Computed values

At the r²SCAN level, a neutral Al-on-P antisite in Al2NP [P3m1] (36-atom cell, from the pure elements) (remark: doubtful: it includes the strain energy of another functional's geometry) shows an E_form of 4.22 eV.

According to MS2, the (010) surface plane of orthorhombic PdPtGeSi [Pmc2_1, no. 26] (t_film = 18.3 Å) has a work function φ of 4.27 eV.

At the r²SCAN level, a neutral H interstitial in HfSnGe2O8 [C2] (24-atom cell, from the pure elements) shows an E_form of 2.12 eV.

According to PBE0@PBE, the (11-20) surface plane of trigonal magnesium germanium nitride (MgGeN2) [P3m1, no. 156] (t_film = 12.8 Å) has an ionisation energy of 5.97 eV.

According to r²SCAN, a neutral I vacancy in LiIO3 [P3] (30-atom cell) has a total magnetization of the cell of 1 Bohr magnetons and a maximum local spin moment of 0.088 Bohr magnetons.

At the r2SCAN+rVV10 level, potassium incorporated on the barium sublattice (KBa) in tetragonal barium calcium tungstate (Ba2CaWO6) [I4/m, no. 87] (1-in-6 replacement) shows a total magnetization of the cell of 0.998 Bohr magnetons and a maximum local spin moment of 0.108 Bohr magnetons.

According to PBE+D3(BJ), rutile-type silica has a mean atomic volume of 7.9 Å^3/atom. As measured, it has a volume of 7.75 Å³/atom (diffraction).

At the r²SCAN level, P substituting for Se in YSe [I4/mmm] (under -2.4% of biaxial strain in the (001) plane, 1 in 16) (remark: doubtful: it includes the strain energy of another functional's geometry) shows a substitutional energy of -0.38 eV.

According to PW91, the (11-20) surface plane of rhombohedral ZnK4PAs [R3m, no. 160] (t_film = 11.3 Å) (remark: doubtful: it includes the strain energy of another functional's geometry) has a surface formation energy of 0.34 J/m^2.

At the GGA-PBE level, beta-tin silicon [I4_1/amd, no. 141] shows a calculated band gap of 0.00 eV. Experiment gives Si (diamond structure, Fd-3m) a band gap of 1.12 eV.

According to r²SCAN, the (010) surface plane of monoclinic Ga2AlB3N6 [Cm, no. 8] (t_film = 8.6 Å) has a mean nearest-neighbour distance of 1.564 Å, a height difference between the highest and lowest nuclei in the film of 7.902 Å and a shortest nearest-neighbor distance of 1.447 Å.

At the GGA-PBE level, the (010) surface plane of monoclinic ordered Ga1.5Al0.5S3 [Cm, no. 8] (t_film = 3.7 Å) shows a mean nearest-neighbour distance of 2.255 Å, a height difference between the highest and lowest nuclei in the film of 3.465 Å and a shortest nearest-neighbor distance of 2.228 Å.